When C4H4N6S2 (space group C2/c) (at 8 GPa) is calculated with r²SCAN+rVV10, the volume is 8.9 Å³/atom. Experiment gives C4H4N6S2 (C2/c) at ambient pressure a volume of 11.82 Å³/atom (293 K, diffraction).
We ran GGA-PBEsol on LiSnCl3 (space group Pm) and found that its volume is 27.4 Å³/atom.
We ran r²SCAN+D3(BJ) on monoclinic C5H6O2 (space group P21/c) (external pressure of 1.5 GPa) and found that its calculated smallest direct gap is 2.981 eV.
We ran r²SCAN on Y4Al5Zn (space group Amm2) (+1% uniaxial strain along [100], other dimensions held) and found that its mean distance to the nearest neighbour is 2.810 Å, its shortest distance from Al to its first shell of neighbours is 2.538 Å and its longest distance from Al to its first shell of neighbours is 2.671 Å.
We ran r²SCAN on TlFeSe2 (space group C2/m) (remark: not the ground state; doubtful) and found that its shortest distance from Tl to its first shell of neighbours is 3.132 Å and its longest distance from Tl to its first shell of neighbours is 3.438 Å.
We ran LDA on hexagonal Sr2FeCuP2 (space group P-6m2) (remark: not the ground state; doubtful: it includes the strain energy of another functional's geometry) and found that its energy of formation is -0.66 eV/atom.
We ran HSE on 21H-carborundum (space group P3m1) and found that its calculated smallest direct gap is 3.705 eV. In the lab, SiC (3C, F-43m) shows a smallest direct gap of 6.0 eV (298 K).
We ran GLLB-SC on CaSn2Te3 (space group P-3m1) (-2% biaxial strain in the (0001) plane) and found that its hole mass (harmonic mean over directions) is 0.154 m_e.
We ran MS0 on Y4Li2InGa (space group R-3m) (on the lattice of Y4Ag2InGa) and found that its density of states within about 0.2 eV of the Fermi level is 0.699 states/eV per atom.
We ran BEEF-vdW on tetragonal Nb3MoRu2 (space group P4/mmm) (+2% isotropic strain within the (001) plane) and found that its energy relative to the unstrained cell is 14.58 meV/atom and its mean in-plane stress, positive in tension is 7.404 GPa.
When orthorhombic CoCu5 (space group Cmmm) (external pressure of 5 GPa) is calculated with r²SCAN, the calculated band gap is 0.00 eV.
We ran PET-MAD-S 1.6+D3(BJ) (machine-learned potential) on triclinic HfS2I2 (space group P-1) and found that its energy of formation is -1.26 eV/atom.
When cubic BaSrLiRuO6 (space group F-43m) is calculated with LDA, the volume is 11.8 Å³/atom.
We ran mTASK on rhombohedral Bi3In3ZrTe8 (space group R-3m) and found that its calculated band gap is 0.53 eV.
We ran HISS on monoclinic InLaAu2Zn2 (space group C2/m) and found that its calculated band gap is 0.00 eV.
We ran rMS-RPBEl on trigonal MoRuIrO6 (space group P-3m1) (external pressure of 6 GPa) (remark: doubtful: the run may have ended in a false, metastable or unconverged electronic or spin state) and found that its net moment is 0.00 μB/atom.
We ran r²SCAN on rhombohedral SrCu6F8 (space group R-3) and found that its volume is 12.4 Å³/atom.
When face-centered cubic Rn (relaxed from R-3m) is calculated with HSE06+D3, the calculated band gap is 6.07 eV.
We ran HSE on CsInBiH (space group P3m1) (+2% biaxial strain in the (0001) plane) and found that its strain normal to the (0001) plane is -1.681 %.
We ran PBEsol+DMFT on Zr3CrN4 (space group R-3m) and found that its largest lasting moment of a d shell in the paramagnet is 1.945 μB and its largest instantaneous moment of a d shell is 2.464 μB.
We ran SCAN on trigonal TiMoN2 (space group P-3m1) and found that its calculated band gap is 0.00 eV.
We ran HSE on tetragonal MgCdZnPbS4 (space group I-4) and found that its calculated smallest direct gap is 3.161 eV.
When tetragonal Co3Bi (space group I4/mmm) is calculated with WC, the net moment is 0.85 μB/atom.
We ran PBEsol+DMFT on cubic perovskite TlNiF3 (-2% isotropic strain within the (110) plane) and found that its largest lasting moment of a d shell in the paramagnet is 1.934 μB and its largest instantaneous moment of a d shell is 1.951 μB.
We ran HSE on MgLa2HfO6 (space group R-3) and found that its density is 7.391 g/cm³, its mean distance to the nearest neighbour is 2.121 Å, its lattice constant a is 5.714 Å, its lattice constant c is 13.74 Å and its mean distance from the Hf site to its 6 nearest neighbours is 2.058 Å.
When monoclinic Cs4PtO4 (space group C2/m) (+1.5% isotropic strain within the (001) plane) is calculated with r²SCAN, the longest distance from O to its first shell of neighbours is 1.950 Å and the strain normal to the (001) plane is -0.917 %.
We ran r²SCAN on orthorhombic In4GaB2Sb7 (space group Imm2) and found that its volume is 28.7 Å³/atom.
When monoclinic Hf2ZrSe4Te2 (space group Cm) (external pressure of 2 GPa) is calculated with rev-vdW-DF2, the volume is 25.2 Å³/atom.
When rhombohedral CaS2C2O6Br6 (space group R-3) is calculated with HSE06+D3(BJ), the calculated band gap is 4.50 eV.
We ran GGA-PBEsol on tetragonal BaLi2GeS4 (space group I-42m) and found that its lattice constant a is 6.639 Å, its lattice constant c is 7.996 Å, its density is 3.318 g/cm³ and its mean distance to the nearest neighbour is 2.414 Å. In experiments on BaLi2GeS4 (I-42m), a = 6.638, c = 8.033 Å (tetragonal) and the density is 3.303 g/cm³ (tetragonal, X-ray density).
When hexagonal NbIrCo (space group P63/mmc) is calculated with r²SCAN, the energy of formation is -0.36 eV/atom.
When monoclinic In2AlP3 (space group C2/m) (ε_biax = +2.25% in the (001) plane, all other strains zero) is calculated with r²SCAN, the reflectance at 589 nm is 51.90 %, the refractive index at 589 nm is 3.992, the extinction coefficient at 589 nm is 2.878, the refractive index at 193 nm is 1.078 and the extinction coefficient at 193 nm is 2.409.